Calculated properties

At the r²SCAN+rVV10 level, In3 Mg1 Pd1 (P2<sub>1</sub>/c) shows a net spin moment of 0.00 μ_B/atom.
At the DFT (r2SCAN) level, Ca2 Mn1 Pt2 (Immm) shows a theoretical density of 8.13 g/cm3, an energy above the convex hull of competing phases of -21 meV atom⁻¹, a cohesive energy (E<sub>coh</sub>) of 4.61 eV per atom and a DOS at the Fermi level of 0.47 per eV per atom.
According to DFT (r2SCAN), Cs2SmF5 (Pnma) has an E<sub>f</sub> of -3.71 eV per atom.
At the r²SCAN+rVV10 level, C3 Mo2 Sm2 (C2/m) shows a bulk elastic modulus of 163 GPa.
At the DFT (r2SCAN) level, As1 C1 V3 (Cmcm) shows a theoretical density of 6.65 g/cm3, an energy above the convex hull of competing phases of 23 meV atom⁻¹, a cohesive energy (E<sub>coh</sub>) of 5.50 eV per atom and a DOS at the Fermi level of 0.66 per eV per atom.
At the r²SCAN+D4 level, Sb1 Se2 (C2/m) shows a calculated electronic band gap of 0.94 eV.
According to r²SCANh, Ge1 Te4 Y4 (C2/m) has a net spin moment of 0.00 μ_B/atom.
According to r²SCAN+D4, LiC<sub>5</sub>O<sub>4</sub>NH<sub>8</sub> (P1) has a cell volume per atom of 8.1 Å3/atom. In the lab, it shows a volume of 8.31 Å³/atom (143 K, diffraction).
At the r²SCAN+rVV10 level, As16 Ru1 Sb16 Sn15 Zn16 (P1) shows a net spin moment of 0.00 μ_B/atom.
At the DFT (r2SCAN) level, Hg2 Sn3 Sr3 (Cmcm) shows a theoretical density of 6.95 g/cm3, an energy above the convex hull of competing phases of 28 meV atom⁻¹, a cohesive energy (E<sub>coh</sub>) of 2.65 eV per atom and a DOS at the Fermi level of 0.09 per eV per atom.
At the DFT (r2SCAN) level, a (201)-oriented surface of Au2 K1 Sn1 (Pnma) shows a specific surface energy of 0.40 J/m^2.
According to HSEsol, Cs1 Hg1 Sb1 Se3 (Cmc2<sub>1</sub>) (nonmagnetic calculation) has a calculated lowest direct bandgap of 1.58 eV and a theoretical density of 5.99 g/cm3. Experiment gives Cs1 Hg1 Sb1 Se3 (Cmcm) a band gap of 1.6 eV (powder, diffuse reflectance).
At the r²SCAN+rVV10 level, Li4BaMg2 (Cmmm) shows a theoretical density of 1.77 g/cm3, an energy above the convex hull of competing phases of 75 meV atom⁻¹, a cohesive energy (E<sub>coh</sub>) of 1.73 eV per atom and a DOS at the Fermi level of 0.69 per eV per atom.
At the DFT (r2SCAN) level, Al7 Fe1 O28 Si8 (P1) shows a cell volume per atom of 10.6 Å3/atom.
At the the study of a defect (r²SCAN, against HSE06's band edges) level, Na in an interstitial position in Cu6 S8 Se4 Sn3 Zn3 (Cm) shows a ΔE<sub>f</sub> of the defect at midgap under optimal growth conditions for its formation of 1.52 eV and a ΔE<sub>f</sub> of the interstitial (E<sub>F</sub> at mid-gap, μ of the pure element) of -0.26 eV.
At the DFT (r2SCAN) level, Ca1 O5 Zn4 (P3m1) shows a vertical energy gap from the conduction band edge to the next band up of 0.77 eV, a minimum VB1–VB2 splitting over states near the VBM of 0.00 eV, a hole effective mass in the lightest direction of 1.39 m_0, an absolute VBM offset between spin channels of 0.00 eV and a separation ΔE between the top valence band and the next lower band at the hole band edge of 0.00 eV.
At the r²SCAN+rVV10 level, Be1 Ir1 Sr1 (P4/nmm) shows an E<sub>f</sub> of -0.23 eV per atom.
According to r²SCAN+rVV10, a (10-2)-oriented surface of Na2 S3 Zn2 (P2<sub>1</sub>/c) has an ionization energy of 4.86 eV.
According to HSE06+D3, Ag3 Ga2 In1 S6 (I-4) has an E<sub>f</sub> of -0.59 eV per atom.
According to DFT (r2SCAN), the (0001) surface of Nb5S8 (P312) has a specific surface energy of 0.06 J/m^2.
At the r²SCAN+rVV10 level, Ca5Bi3O (I4/mcm) shows an elongation of the equilibrium morphology of 1.07, an equilibrium morphology flatness of 1, a fractional area of the dominant set of symmetry-equivalent faces on the Wulff polyhedron of 24 %, an average surface energy γ<sub>avg</sub> of the Wulff particle of 0.75 J/m^2, a formation energy of a 5 nm nanoparticle of -1.390 eV per atom and a degree of sphericity of the equilibrium crystal habit of 0.96.
According to DFT (r2SCAN), ThFeCo4Si3 (P63/m) has a bulk elastic modulus of 169 GPa.
At the DFT (r2SCAN) level, a (001)-oriented surface of Ag1 La3 Sn3 (Cmcm) shows a specific surface energy of 0.68 J/m^2.
According to the study of a defect (r²SCAN, against HSE06's band edges), S in an interstitial position in Ba1 Na1 Sn1 (Imm2) has a ΔE<sub>f</sub> of the defect at midgap under optimal growth conditions for its formation of 1.99 eV and a ΔE<sub>f</sub> of the interstitial (E<sub>F</sub> at mid-gap, μ of the pure element) of -2.06 eV.
At the hybrid DFT (HSE06) level, Pb1 S2 Sn1 (Pmc2<sub>1</sub>) shows a calculated lowest direct bandgap of 1.47 eV and a calculated E<sub>g</sub>^SOC of 0.83 eV. In experiments on Pb1 S2 Sn1 (Pnma), the optical gap is 1.05 eV.
At the RPBE level, a (10-10)-oriented surface of Gd3 In4 Ir2 (P-6) shows an E<sub>ads</sub>(H) from RPBE of -0.51 eV, a RPBE E<sub>ad</sub>(CH<sub>3</sub>) of 0.70 eV and an energy of adsorption of H minus that of CH<sub>3</sub> using the Hammer–Hansen–Nørskov revised PBE (RPBE) functional of -1.22 eV.
According to DFT (r2SCAN), ordered CdTe<sub>0.25</sub>Se<sub>0.75</sub> (I-42m) has a cell volume per atom of 30.4 Å3/atom.
At the G0W0 from r²SCAN level, Ruddlesden-Popper Sr3Fe2O6 (I4/mmm) (start: r²SCAN) shows a G₀W₀(r²SCAN) bandgap of 2.71 eV, a smallest same-spin direct gap from G0W0 on top of r²SCAN of 2.85 eV, a splitting between majority- and minority-spin conduction band minima in r²SCAN-based G0W0 of 0.00 eV and an energy separation between the spin-up and spin-down valence band maxima in single-shot GW starting from r2SCAN of 0.00 eV.
According to r²SCAN+rVV10, Ag8 Hg8 Ni1 Sb7 Se16 (P1) has a cell volume per atom of 24.9 Å3/atom.
According to HSEsol, wurtzite-stannite Cu<sub>2</sub>ZnSiSe<sub>4</sub> has a net spin moment of 0.00 μ_B/atom.
At the DFT (r2SCAN) level, Hf3 P2 (Pnma) shows a net spin moment of 0.00 μ_B/atom.
According to DFT (r2SCAN), Fe1 O4 Ta1 (I4<sub>1</sub>md) has a shear modulus μ of 103 GPa and a Young's modulus of elasticity of 268 GPa.